| compound | symmetry | system | functional | remark | computed energy band gap [eV] | measured |
|---|---|---|---|---|---|---|
| trigonal ordered AlIn₀.₅Ga₀.₅O₃ | P3̄m1, #164 | - | r2SCAN meta-GGA | - | 3.1 | - |
| orthorhombic ordered Na₂S₀.₅Se₀.₅ | Amm2, #38 | on the lattice of Ag4SSe | DFT (PBE) | - | 1.8 | - |
| monoclinic Hg2 S1 Se2 Zn1 | Cm, #8 | on the lattice of Cd2ZnSSe2 | DFT-LDA | - | 0.0 | - |
| cubic BaTiO₃ | Pm3̄m, #221 | at 4 GPa | DFT (PBEsol) | - | 1.9 | BaTiO3 (Pm-3m) at ambient pressure: band gap 3.41 eV (thermal gap from high-temperature equilibrium conductivity (above 600 C), conductivity minimum vs PO2) |
| monoclinic ordered CdTe₀.₅S₀.₅ | Cm, #8 | - | DFT (PBEsol) | - | 0.7 | - |
| CdIn2O4 | Imma | +0.75% biaxial strain in the (001) plane | DFT (PBE) | doubtful: the gap is so narrow that the bands may be crossed or inverted | 0.1 | - |
| VHfZrNbO8 | I-4 | at 6 GPa | DFT (PBEsol) | - | 0.0 | - |
| orthorhombic Co1 Ni1 Pd1 Ru1 | Pmmm, #47 | - | revPBE | - | 0.0 | - |
| rock-salt HfN | Fm-3m | -0.8% biaxial strain in the (001) plane | DFT (PBEsol) | - | 0.0 | unstrained HfN (Fm-3m): band gap 0 eV (a metal, no gap) |
| cubic Cu1 O2 | Fd3̄m, #227 | at 4 GPa | DFT (PBE) | - | 0.0 | - |
| orthorhombic ordered Mg₀.₅Cd₀.₅F₂ | Cmmm, #65 | - | DFT (PBEsol) | - | 4.1 | - |
| trigonal Al2 As6 Ga3 In1 | P31m, #157 | - | HSE06@PBE | - | 1.2 | - |